DFT results

LaBO3, (010) film, about 8 Å thick, with S for the outermost O / DFT-PBEsol / calculated smallest valence-to-conduction band gap at the same k-point: 2.022 eV
tantalum(V) oxide (Ta2O5) (Cmmm, No. 65), (0 1 0)-oriented surface, 19.4 Å thick film / DFT-r2SCAN / calculated smallest valence-to-conduction band gap at the same k-point: 2.430 eV; vs measured: bulk Ta2O5 (Amm2): band gap = 4.0 eV (powder, diffuse reflectance)
Hg2ZnS2Se(11-20) (P3m1, No. 156), 4.2 Å thick film / HSE06+D4 / calculated smallest valence-to-conduction band gap at the same k-point: 2.413 eV
InGaAs2 (P3m1, No. 156) / DFT-r2SCAN (remark: doubtful: the gap is so narrow that the bands may be crossed or inverted) / calculated smallest valence-to-conduction band gap at the same k-point: 0.065 eV; vs measured: Ga0.5In0.5As (alloy, F-43m): band gap = 0.72 eV (polycrystal, 300 K, direct, n = 5e16 to 2.5e18 cm-3, photoconductivity)